Formula & Space group & System & observed & Method & Remark & Atomic volume [Å³/atom] \\
\hline
CuIn2AsSe2 & No. 119 & +1.5% biaxial strain parallel to (001) & - & r²SCAN & - & 26 \\
Co3Si & No. 221 & - & - & r²SCAN & - & 11 \\
Bi2TeO6 & Ccce & - & - & PBEsol & - & 14 \\
KNaCdS2 & No. 13 & - & - & LDA & - & 30 \\
Ba4Tl3InBi3As & No. 8 & - & - & r²SCAN & - & 39 \\
CaYPt2 & No. 123 & uniaxial strain ε = +0.75% along [001] & - & HSE06 & - & 22 \\
ordered Hg0.25Zn0.75S & No. 156 & - & - & PBEsol & - & 21 \\
Li2LaS3 & No. 164 & - & - & HSE06 & - & 21 \\
InSbSe3 & No. 36 & - & - & r2SCAN+D3(BJ)-ATM & - & 27 \\
AlH3 & No. 167 & - & AlH3 (Pnnm): volume 9.52 Å³/atom (293 K, diffraction) & PBEsol & - & 8 \\
BeH2 & No. 122 & uniaxial strain ε = -1.2% along [100] & unstrained BeH2 (Ibam): volume 8.09 Å³/atom (diffraction) & r²SCAN & - & 8 \\
Ga5Al2P3Sb4 & No. 160 & +3% biaxial strain parallel to (0001) & - & PBEsol & - & 26 \\
Cs2BaZn2Se3S & No. 8 & - & - & r2SCAN+rVV10 & - & 32 \\
Cs2SiS3 & No. 12 & - & - & LDA & - & 30 \\
LaAu2Sn2 & No. 139 & - & - & r²SCAN & - & 25 \\
SnGe2C & No. 160 & - & - & r²SCAN & - & 19 \\
BaPdHgIn & No. 160 & - & - & LDA & - & 27 \\
La2GaSe & R-3m & - & - & PBEsol & - & 29 \\
TiRuW2N4 & Pmm2 & - & - & MACE-MPA-0 (machine-learned potential) & - & 10 \\
N & No. 194 & uniaxial strain ε = +3% along [11-20] & - & HSE06+D3 & doubtful: two programs disagree under rev-vdW-DF2 & 22 \\
ScAsS2 & P1 & - & - & r²SCAN & - & 24 \\
Zn3BiI3 & Pm & - & - & BEEF-vdW & - & 39 \\
Mg3ZnSeTe3 & No. 8 & - & - & PET-OMAD-S (machine-learned potential) & - & 30 \\
CaB2C2 & Pnnm & - & - & HSE06 & - & 11 \\
TlNaCdO2 & C2/m & - & - & r²SCAN & - & 18 \\
metacinnabar (HgS) & - & uniaxial strain ε = -1% along [001] & unstrained HgS (F-43m): volume 25.05 Å³/atom (diffraction) & HSE06 & - & 26 \\
ZnSc2GeO6 & P-3m1 & - & - & MACE-MPA-0+D3(BJ) (machine-learned potential) & - & 12 \\
SrAl2O4 & Pnma & - & SrAl2O4 (P21): volume 13.71 Å³/atom (diffraction) & r2SCAN+D3(BJ) & - & 10 \\
Sr3SiO & No. 74 & - & Sr3SiO (Pnma): volume 25.54 Å³/atom (diffraction) & MACE-MPA-0+D3(BJ) (machine-learned potential) & - & 25 \\
GaAl2N3 & Immm & at 4 GPa & - & PET-OMat-S+D3(BJ) (machine-learned potential) & - & 9 \\
NbOsP & F-43m & - & - & MACE-MPA-0 (machine-learned potential) & - & 17 \\
Ba2AsCl & No. 123 & - & - & MS0 & - & 36 \\